Calculated properties

PBE run on Ag2AlInTe4 [I-4], 1 + 1 superlattice (remark: doubtful: it includes the strain energy of another functional's geometry) finished: energy of formation = -0.3 eV per atom
MS2 run on aluminium antimonide [#216] finished: energy of formation = -0.2 eV per atom [experiment: formation enthalpy -50.4 kJ/mol]
MACE-MPA-0 (machine-learned potential) run on BiLi₂SbS₄ [#123], 1/1 superlattice finished: energy of formation = -0.6 eV per atom
MACE-MPA-0 (machine-learned potential) run on NiFeHf [#115], 2/2 superlattice finished: energy of formation = -0.4 eV per atom
r²SCAN run on Sn2SSe [P4/mmm] (remark: doubtful: it includes the strain energy of another functional's geometry) finished: energy of formation = -0.4 eV per atom
r²SCAN run on Zn₄ThLa [#51], 2/2 superlattice finished: energy of formation = -0.3 eV per atom
r²SCAN run on HfZrN2 [C2/m] finished: energy of formation = -1.9 eV per atom
PBEsol run on ReVZr [#74] finished: energy of formation = -0.4 eV per atom
PBEsol run on Al₂IrCo [#123] finished: energy of formation = -0.8 eV per atom
r2SCAN+D3(BJ) run on SnCl4 [P2/c] finished: energy of formation = -1.1 eV per atom
MACE-MPA-0 (machine-learned potential) run on Zn₄SSe₂Te [#121] finished: energy of formation = -0.7 eV per atom
r²SCAN run on NiPtGe₂ [#26] (remark: doubtful: it includes the strain energy of another functional's geometry) finished: energy of formation = -0.4 eV per atom
r²SCAN run on GaRe₃ [#139] finished: energy of formation = 0.3 eV per atom
r²SCAN run on Ag2InGaSe4 [P2221], 2 + 2 superlattice finished: energy of formation = -0.5 eV per atom
rVV10 run on Al₂GaTiSb₂As₂ [#115], 2/2 superlattice finished: energy of formation = -0.2 eV per atom
PET-MAD-S 1.6 (machine-learned potential) run on MAX-phase GaV₂N (remark: doubtful: it relaxed to a cell whose proportions differ from the given one's by over 8%) finished: energy of formation = -0.9 eV per atom